Calculated properties

When hexagonal sodium antimonide is calculated with SevenNet-l3i5 (machine-learned potential), the V/N is 29.9 Å³ per atom. As measured, it has a volume of 29.48 Å³/atom (diffraction). We ran LDA on ordered Mg0.75Zn0.25O in P4/mmm (uniaxially strained by -1.5% along [001]) and found that its lattice parameter a is 2.969 angstrom, its cell length c is 8.225 angstrom, its crystallographic density D_x is 4.632 g/cc, its average nearest-neighbour interatomic distance is 2.050 angstrom, its min. Mg–1NN distance is 2.038 angstrom and its maximum distance from Mg to its first-shell neighbors is 2.100 angstrom. We ran r2SCAN on GaAlS3 in C2/m and found that its V/N is 18.9 Å³ per atom. We ran r2SCAN on K3NbO8 in I-42m and found that its frequency of the lowest Γ-point optical mode (negative values denote imaginary frequencies) is 43.89 1/cm, its mean electronic dielectric constant ε_∞ is 2.664, its direction-averaged n(0) is 1.632 and its refractive index difference n_e − n_o is 0.005. We ran PBE on GeSi7C7Sn in P3m1 and found that its V/N is 12.2 Å³ per atom. When Ga3PAs2 in I-4m2 is calculated with r2SCAN (remark: without LO-TO splitting), the highest-frequency Γ mode without LO–TO splitting is 355 1/cm. When cubic BaNbO3 is calculated with PBEsol, the N(E) within ~0.2 eV of E_F is 0.253 states/eV per atom. We ran PBEsol on Ba3P in P63/mcm (at 2 GPa) and found that its N(E) within ~0.2 eV of E_F is 1.246 states/eV per atom. We ran PBEsol on Si3Ge2Sn in P3m1 and found that its V/N is 23.1 Å³ per atom. When Ir2CoAl3 in C2/m (uniaxially strained by +1.2% along [010]) is calculated with SevenNet-0 (machine-learned potential), the E_strained − E_unstrained is 0.432 meV per atom and the stress along the uniaxial loading direction (positive for tension) is 0.962 GPa. We ran MACE-MPA-0+D3(BJ) (machine-learned potential) on YLaAl2O6 in P-3m1 and found that its frequency of the lowest Γ-point optical mode (negative values denote imaginary frequencies) is 99.24 1/cm. We ran MACE-MPA-0 (machine-learned potential) on CrFeCo3Cu3 in P-4m2 and found that its C44 is 107.2 GPa.